How well do first-principles methods describe Sm (R-3m)?

Volume. Calculations give 33.88 Å³/atom with MACE-MPA-0 (machine-learned potential) and 38.43 Å³/atom with DFT (PBE). Measurements give 33.12 Å³/atom (diffraction).

Band gap. Calculations give 0.00 eV with DFT (PBE) and 0.00 eV with WC. In the lab it is 0 eV (α, a metal, no gap).

Lattice constant c. Calculations give 27.65 Å with DFT (PBE). Measurements give 26.25 Å (9R, hexagonal axes), 26.2 Å (hexagonal axes, X-ray diffraction), 26.207 Å (αSm type (rhombohedral), 297 K) and 26.18 Å (rhombohedral, hexagonal axes).

Density. Calculations give 6.497 g/cm³ with DFT (PBE). Experiment gives 7.53 g/cm³ (trigonal).

Lattice constant a. Calculations give 3.801 Å with DFT (PBE). Measurements give 3.626 Å (α, 293 K).